DFT results

When Sn$_{3}$Sc$_{7}$N$_{2}$ in #139 is calculated with r2SCAN meta-GGA (remark: metallic, and in good metals electrons carry most of the heat), the B/G ratio is 1.74, the longitudinal wave speed c$_{L}$ is 5.85 km s⁻¹, the transverse elastic wave velocity v$_{t}$ is 3.34 km s⁻¹, the mean sound velocity v$_{m}$ is 3.71 km s⁻¹, the Debye temperature is 412 K and the amorphous limit of the lattice thermal conductivity is 0.97 W/(m·K).
We ran r2SCAN meta-GGA on Y2MgPtO6 in P21/c and found that its B/G ratio is 2.27, its longitudinal wave speed c$_{L}$ is 6.33 km s⁻¹, its transverse elastic wave velocity v$_{t}$ is 3.33 km s⁻¹, its mean sound velocity v$_{m}$ is 3.73 km s⁻¹, its Debye temperature is 492 K and its amorphous limit of the lattice thermal conductivity is 1.4 W/(m·K).
When Eu2MgIrO6 in P21/c is calculated with r2SCAN meta-GGA, the B/G ratio is 2.38, the longitudinal wave speed c$_{L}$ is 5.43 km s⁻¹, the transverse elastic wave velocity v$_{t}$ is 2.82 km s⁻¹, the mean sound velocity v$_{m}$ is 3.15 km s⁻¹, the Debye temperature is 411 K and the amorphous limit of the lattice thermal conductivity is 1.2 W/(m·K).
When RuCoCaC$_{2}$ in #119 is calculated with r2SCAN meta-GGA (remark: metallic, and in good metals electrons carry most of the heat), the B/G ratio is 2.67, the longitudinal wave speed c$_{L}$ is 5.84 km s⁻¹, the transverse elastic wave velocity v$_{t}$ is 2.92 km s⁻¹, the mean sound velocity v$_{m}$ is 3.27 km s⁻¹, the Debye temperature is 416 K and the amorphous limit of the lattice thermal conductivity is 1.2 W/(m·K).
We ran r²SCAN+U on FeMnLaO$_{5}$ in #55 and found that its B/G ratio is 2.33, its longitudinal wave speed c$_{L}$ is 6.96 km s⁻¹, its transverse elastic wave velocity v$_{t}$ is 3.64 km s⁻¹, its mean sound velocity v$_{m}$ is 4.07 km s⁻¹, its Debye temperature is 529 K and its amorphous limit of the lattice thermal conductivity is 1.5 W/(m·K).
When SnPdSr$_{2}$ in #38 is calculated with r2SCAN meta-GGA (remark: metallic, and in good metals electrons carry most of the heat), the B/G ratio is 3.01, the longitudinal wave speed c$_{L}$ is 3.14 km s⁻¹, the transverse elastic wave velocity v$_{t}$ is 1.51 km s⁻¹, the mean sound velocity v$_{m}$ is 1.69 km s⁻¹, the Debye temperature is 158 K and the amorphous limit of the lattice thermal conductivity is 0.34 W/(m·K).
We ran r2SCAN meta-GGA on Sc4CoPd2Zn in R-3m (remark: metallic, and in good metals electrons carry most of the heat) and found that its B/G ratio is 2.49, its longitudinal wave speed c$_{L}$ is 5.13 km s⁻¹, its transverse elastic wave velocity v$_{t}$ is 2.62 km s⁻¹, its mean sound velocity v$_{m}$ is 2.94 km s⁻¹, its Debye temperature is 336 K and its amorphous limit of the lattice thermal conductivity is 0.85 W/(m·K).
When Mg2InCr3S8 in R-3m is calculated with r2SCAN meta-GGA, the B/G ratio is 2.41, the longitudinal wave speed c$_{L}$ is 6.08 km s⁻¹, the transverse elastic wave velocity v$_{t}$ is 3.14 km s⁻¹, the mean sound velocity v$_{m}$ is 3.52 km s⁻¹, the Debye temperature is 388 K and the amorphous limit of the lattice thermal conductivity is 0.94 W/(m·K).
When Sn$_{2}$Au$_{6}$Sb in #12 is calculated with r2SCAN meta-GGA (remark: metallic, and in good metals electrons carry most of the heat), the B/G ratio is 7.28, the longitudinal wave speed c$_{L}$ is 2.77 km s⁻¹, the transverse elastic wave velocity v$_{t}$ is 0.94 km s⁻¹, the mean sound velocity v$_{m}$ is 1.07 km s⁻¹, the Debye temperature is 117 K and the amorphous limit of the lattice thermal conductivity is 0.35 W/(m·K).
When Zn$_{4}$Cu$_{2}$Pt$_{3}$ in #12 is calculated with r2SCAN meta-GGA (remark: metallic, and in good metals electrons carry most of the heat), the B/G ratio is 3.62, the longitudinal wave speed c$_{L}$ is 4.23 km s⁻¹, the transverse elastic wave velocity v$_{t}$ is 1.90 km s⁻¹, the mean sound velocity v$_{m}$ is 2.14 km s⁻¹, the Debye temperature is 266 K and the amorphous limit of the lattice thermal conductivity is 0.78 W/(m·K).
When Ba3IrO7 in P4/mbm is calculated with r2SCAN meta-GGA, the B/G ratio is 2.84, the longitudinal wave speed c$_{L}$ is 4.24 km s⁻¹, the transverse elastic wave velocity v$_{t}$ is 2.07 km s⁻¹, the mean sound velocity v$_{m}$ is 2.33 km s⁻¹, the Debye temperature is 277 K and the amorphous limit of the lattice thermal conductivity is 0.74 W/(m·K).
When MgSc$_{8}$ in #69 is calculated with r2SCAN meta-GGA (remark: metallic, and in good metals electrons carry most of the heat), the B/G ratio is 2.05, the longitudinal wave speed c$_{L}$ is 5.57 km s⁻¹, the transverse elastic wave velocity v$_{t}$ is 3.03 km s⁻¹, the mean sound velocity v$_{m}$ is 3.37 km s⁻¹, the Debye temperature is 344 K and the amorphous limit of the lattice thermal conductivity is 0.76 W/(m·K).
We ran r2SCAN meta-GGA on GaNi$_{2}$La$_{2}$ in #15 (remark: metallic, and in good metals electrons carry most of the heat) and found that its B/G ratio is 2.86, its longitudinal wave speed c$_{L}$ is 3.86 km s⁻¹, its transverse elastic wave velocity v$_{t}$ is 1.88 km s⁻¹, its mean sound velocity v$_{m}$ is 2.11 km s⁻¹, its Debye temperature is 230 K and its amorphous limit of the lattice thermal conductivity is 0.57 W/(m·K).
We ran r²SCAN+rVV10 on Bi$_{2}$SeS$_{2}$ in #166 and found that its B/G ratio is 1.68, its longitudinal wave speed c$_{L}$ is 3.02 km s⁻¹, its transverse elastic wave velocity v$_{t}$ is 1.74 km s⁻¹, its mean sound velocity v$_{m}$ is 1.93 km s⁻¹, its Debye temperature is 191 K and its amorphous limit of the lattice thermal conductivity is 0.40 W/(m·K).
When SnNi$_{2}$As in #59 is calculated with r2SCAN meta-GGA (remark: metallic, and in good metals electrons carry most of the heat), the B/G ratio is 2.63, the longitudinal wave speed c$_{L}$ is 4.97 km s⁻¹, the transverse elastic wave velocity v$_{t}$ is 2.50 km s⁻¹, the mean sound velocity v$_{m}$ is 2.80 km s⁻¹, the Debye temperature is 335 K and the amorphous limit of the lattice thermal conductivity is 0.90 W/(m·K).
We ran r2SCAN meta-GGA on V2MnFe in P4/mmm (remark: metallic, and in good metals electrons carry most of the heat) and found that its B/G ratio is 1.16, its longitudinal wave speed c$_{L}$ is 5.99 km s⁻¹, its transverse elastic wave velocity v$_{t}$ is 3.80 km s⁻¹, its mean sound velocity v$_{m}$ is 4.18 km s⁻¹, its Debye temperature is 525 K and its amorphous limit of the lattice thermal conductivity is 1.3 W/(m·K).
We ran r2SCAN meta-GGA on manganese distannide in #70 (remark: metallic, and in good metals electrons carry most of the heat) and found that its B/G ratio is 1.35, its longitudinal wave speed c$_{L}$ is 3.73 km s⁻¹, its transverse elastic wave velocity v$_{t}$ is 2.27 km s⁻¹, its mean sound velocity v$_{m}$ is 2.51 km s⁻¹, its Debye temperature is 272 K and its amorphous limit of the lattice thermal conductivity is 0.61 W/(m·K).
We ran r2SCAN meta-GGA on Al$_{5}$ZnBa$_{5}$ in #187 (remark: metallic, and in good metals electrons carry most of the heat) and found that its B/G ratio is 1.54, its longitudinal wave speed c$_{L}$ is 3.51 km s⁻¹, its transverse elastic wave velocity v$_{t}$ is 2.07 km s⁻¹, its mean sound velocity v$_{m}$ is 2.29 km s⁻¹, its Debye temperature is 214 K and its amorphous limit of the lattice thermal conductivity is 0.42 W/(m·K).
We ran r²SCAN+rVV10 on N$_{4}$H$_{16}$HgBr$_{6}$ in #128 and found that its B/G ratio is 1.76, its longitudinal wave speed c$_{L}$ is 2.98 km s⁻¹, its transverse elastic wave velocity v$_{t}$ is 1.69 km s⁻¹, its mean sound velocity v$_{m}$ is 1.88 km s⁻¹, its Debye temperature is 237 K and its amorphous limit of the lattice thermal conductivity is 0.63 W/(m·K).
We ran r2SCAN meta-GGA on Ni$_{2}$FeNb in #139 (remark: metallic, and in good metals electrons carry most of the heat) and found that its B/G ratio is 2.27, its longitudinal wave speed c$_{L}$ is 5.98 km s⁻¹, its transverse elastic wave velocity v$_{t}$ is 3.15 km s⁻¹, its mean sound velocity v$_{m}$ is 3.53 km s⁻¹, its Debye temperature is 453 K and its amorphous limit of the lattice thermal conductivity is 1.3 W/(m·K).
When stannous chlorofluoride in #62 is calculated with r²SCAN+rVV10, the B/G ratio is 1.76, the longitudinal wave speed c$_{L}$ is 2.89 km s⁻¹, the transverse elastic wave velocity v$_{t}$ is 1.64 km s⁻¹, the mean sound velocity v$_{m}$ is 1.82 km s⁻¹, the Debye temperature is 194 K and the amorphous limit of the lattice thermal conductivity is 0.44 W/(m·K).
When Ir$_{2}$Ti$_{4}$O in #227 is calculated with r2SCAN meta-GGA (remark: metallic, and in good metals electrons carry most of the heat), the B/G ratio is 2.40, the longitudinal wave speed c$_{L}$ is 5.86 km s⁻¹, the transverse elastic wave velocity v$_{t}$ is 3.03 km s⁻¹, the mean sound velocity v$_{m}$ is 3.39 km s⁻¹, the Debye temperature is 419 K and the amorphous limit of the lattice thermal conductivity is 1.1 W/(m·K). When it is measured, the Debye temperature is 372 K (eta-carbide type, ceramic, calorimetric, heat capacity).
We ran r2SCAN meta-GGA on MoPrO$_{4}$Br in #2 and found that its B/G ratio is 2.64, its longitudinal wave speed c$_{L}$ is 4.11 km s⁻¹, its transverse elastic wave velocity v$_{t}$ is 2.06 km s⁻¹, its mean sound velocity v$_{m}$ is 2.31 km s⁻¹, its Debye temperature is 256 K and its amorphous limit of the lattice thermal conductivity is 0.63 W/(m·K).
When palladium(II) metaarsenate in #162 is calculated with r2SCAN meta-GGA, the B/G ratio is 1.94, the longitudinal wave speed c$_{L}$ is 6.76 km s⁻¹, the transverse elastic wave velocity v$_{t}$ is 3.74 km s⁻¹, the mean sound velocity v$_{m}$ is 4.17 km s⁻¹, the Debye temperature is 565 K and the amorphous limit of the lattice thermal conductivity is 1.6 W/(m·K).
We ran r2SCAN meta-GGA on Ni$_{2}$Sc$_{3}$Si$_{4}$ in #62 (remark: metallic, and in good metals electrons carry most of the heat) and found that its B/G ratio is 1.63, its longitudinal wave speed c$_{L}$ is 7.30 km s⁻¹, its transverse elastic wave velocity v$_{t}$ is 4.24 km s⁻¹, its mean sound velocity v$_{m}$ is 4.70 km s⁻¹, its Debye temperature is 564 K and its amorphous limit of the lattice thermal conductivity is 1.4 W/(m·K).
We ran r2SCAN meta-GGA on FeLu$_{6}$Sb$_{2}$ in #189 (remark: metallic, and in good metals electrons carry most of the heat) and found that its B/G ratio is 1.58, its longitudinal wave speed c$_{L}$ is 3.58 km s⁻¹, its transverse elastic wave velocity v$_{t}$ is 2.10 km s⁻¹, its mean sound velocity v$_{m}$ is 2.33 km s⁻¹, its Debye temperature is 237 K and its amorphous limit of the lattice thermal conductivity is 0.51 W/(m·K).
When CuCeSe$_{2}$ in #14 is calculated with r2SCAN meta-GGA, the B/G ratio is 1.88, the longitudinal wave speed c$_{L}$ is 4.07 km s⁻¹, the transverse elastic wave velocity v$_{t}$ is 2.27 km s⁻¹, the mean sound velocity v$_{m}$ is 2.53 km s⁻¹, the Debye temperature is 265 K and the amorphous limit of the lattice thermal conductivity is 0.59 W/(m·K).
When Al$_{4}$CoLa$_{2}$Ge$_{2}$ in #139 is calculated with r2SCAN meta-GGA (remark: metallic, and in good metals electrons carry most of the heat), the B/G ratio is 1.41, the longitudinal wave speed c$_{L}$ is 5.47 km s⁻¹, the transverse elastic wave velocity v$_{t}$ is 3.30 km s⁻¹, the mean sound velocity v$_{m}$ is 3.65 km s⁻¹, the Debye temperature is 400 K and the amorphous limit of the lattice thermal conductivity is 0.91 W/(m·K).
When In$_{3}$CuAs$_{2}$Se$_{2}$ in #115 is calculated with r²SCAN+rVV10, the B/G ratio is 2.45, the longitudinal wave speed c$_{L}$ is 4.10 km s⁻¹, the transverse elastic wave velocity v$_{t}$ is 2.11 km s⁻¹, the mean sound velocity v$_{m}$ is 2.36 km s⁻¹, the Debye temperature is 237 K and the amorphous limit of the lattice thermal conductivity is 0.52 W/(m·K).
When La2Mg6Ag in C2/m is calculated with r2SCAN meta-GGA (remark: metallic, and in good metals electrons carry most of the heat), the B/G ratio is 1.85, the longitudinal wave speed c$_{L}$ is 4.30 km s⁻¹, the transverse elastic wave velocity v$_{t}$ is 2.41 km s⁻¹, the mean sound velocity v$_{m}$ is 2.68 km s⁻¹, the Debye temperature is 270 K and the amorphous limit of the lattice thermal conductivity is 0.58 W/(m·K).
When Y4Co2Sn5 in C2/m is calculated with r2SCAN meta-GGA (remark: metallic, and in good metals electrons carry most of the heat), the B/G ratio is 1.73, the longitudinal wave speed c$_{L}$ is 4.35 km s⁻¹, the transverse elastic wave velocity v$_{t}$ is 2.49 km s⁻¹, the mean sound velocity v$_{m}$ is 2.76 km s⁻¹, the Debye temperature is 287 K and the amorphous limit of the lattice thermal conductivity is 0.63 W/(m·K).
When AuSr$_{2}$GeSi$_{2}$ in #69 is calculated with r2SCAN meta-GGA (remark: metallic, and in good metals electrons carry most of the heat), the B/G ratio is 1.34, the longitudinal wave speed c$_{L}$ is 4.78 km s⁻¹, the transverse elastic wave velocity v$_{t}$ is 2.92 km s⁻¹, the mean sound velocity v$_{m}$ is 3.23 km s⁻¹, the Debye temperature is 333 K and the amorphous limit of the lattice thermal conductivity is 0.71 W/(m·K).